Y6As5Se in C2/m by DFT (r2SCAN) => shear modulus μ 57.8 GPa, elastic modulus 141 GPa, Poisson's ratio σ 0.22, D<sub>calc</sub> 5.56 g/cm3, K 82.5 GPa, A^U 0.47
AlGaSrS<sub>4</sub> in No. 125 by DFT (r2SCAN) => shear modulus μ 24.5 GPa, elastic modulus 60.7 GPa, Poisson's ratio σ 0.24, D<sub>calc</sub> 3.11 g/cm3, K 37.4 GPa, A^U 0.51
Cu<sub>3</sub>Pt<sub>2</sub>Pd in No. 123 by DFT (r2SCAN) => shear modulus μ 59.4 GPa, elastic modulus 162 GPa, Poisson's ratio σ 0.36, D<sub>calc</sub> 14.2 g/cm3, K 198 GPa, A^U 1.8
Yb2Si2O7 in C2/m by DFT (r2SCAN) => shear modulus μ 66.8 GPa, elastic modulus 175 GPa, Poisson's ratio σ 0.31, D<sub>calc</sub> 6.14 g/cm3, K 154 GPa, A^U 1.1; vs expt.: shear modulus = 62 GPa, Young's modulus = 168 GPa (β), Poisson's ratio = 0.31, density = 5.99 g/cm³ (directly measured density), bulk modulus = 141 GPa
MgB<sub>4</sub>O<sub>7</sub> in No. 63 by DFT (r2SCAN) => shear modulus μ 138 GPa, elastic modulus 342 GPa, Poisson's ratio σ 0.24, D<sub>calc</sub> 3.29 g/cm3, K 220 GPa, A^U 0.16
Mg2Rh5ZnB2 in P4/mbm by DFT (r2SCAN) => shear modulus μ 92.3 GPa, elastic modulus 238 GPa, Poisson's ratio σ 0.29, D<sub>calc</sub> 8.53 g/cm3, K 190 GPa, A^U 0.13
Ti<sub>4</sub>C<sub>2</sub>PS in No. 187 by DFT (r2SCAN) => shear modulus μ 141 GPa, elastic modulus 341 GPa, Poisson's ratio σ 0.20, D<sub>calc</sub> 4.62 g/cm3, K 192 GPa, A^U 0.15
PdNa<sub>2</sub>Cl<sub>4</sub> in No. 130 by DFT (r2SCAN) => shear modulus μ 8.8 GPa, elastic modulus 22.8 GPa, Poisson's ratio σ 0.30, D<sub>calc</sub> 2.85 g/cm3, K 19.3 GPa, A^U 0.60
LaNi2In2 in C2/m by DFT (r2SCAN) => shear modulus μ 31.9 GPa, elastic modulus 84.9 GPa, Poisson's ratio σ 0.33, D<sub>calc</sub> 7.86 g/cm3, K 82.6 GPa, A^U 0.72
langasite Ba<sub>3</sub>Co<sub>3</sub>TeO<sub>14</sub>P<sub>2</sub> by r2SCAN+U => shear modulus μ 31.8 GPa, elastic modulus 84.7 GPa, Poisson's ratio σ 0.33, D<sub>calc</sub> 5.00 g/cm3, K 81.8 GPa, A^U 0.49
InTlNa<sub>2</sub>Se<sub>4</sub> in No. 82 by r2SCAN+rVV10 => shear modulus μ 5.7 GPa, elastic modulus 15.7 GPa, Poisson's ratio σ 0.39, D<sub>calc</sub> 4.70 g/cm3, K 15.5 GPa, A^U 10
Nb<sub>4</sub>SnBa<sub>6</sub>O<sub>18</sub> in No. 166 by DFT (r2SCAN) => shear modulus μ 66.3 GPa, elastic modulus 169 GPa, Poisson's ratio σ 0.28, D<sub>calc</sub> 6.39 g/cm3, K 126 GPa, A^U 0.47
Ni<sub>2</sub>ZnO<sub>4</sub> in No. 88 by r2SCAN+U => shear modulus μ 69.3 GPa, elastic modulus 185 GPa, Poisson's ratio σ 0.34, D<sub>calc</sub> 5.95 g/cm3, K 190 GPa, A^U 0.76
MgY<sub>3</sub>N in No. 47 by DFT (r2SCAN) => shear modulus μ 38.6 GPa, elastic modulus 95.7 GPa, Poisson's ratio σ 0.24, D<sub>calc</sub> 4.27 g/cm3, K 60.1 GPa, A^U 1.7
ordered Cd<sub>0.5</sub>Zn<sub>0.5</sub>Te<sub>0.5</sub>Se<sub>0.5</sub> in No. 24 by r2SCAN+rVV10 => shear modulus μ 19.4 GPa, elastic modulus 51.9 GPa, Poisson's ratio σ 0.34, D<sub>calc</sub> 5.68 g/cm3, K 53.0 GPa, A^U 0.87
Mn<sub>3</sub>Ge<sub>2</sub> in No. 166 by DFT (r2SCAN) => shear modulus μ 70.1 GPa, elastic modulus 159 GPa, Poisson's ratio σ 0.13, D<sub>calc</sub> 6.83 g/cm3, K 72.3 GPa, A^U 0.09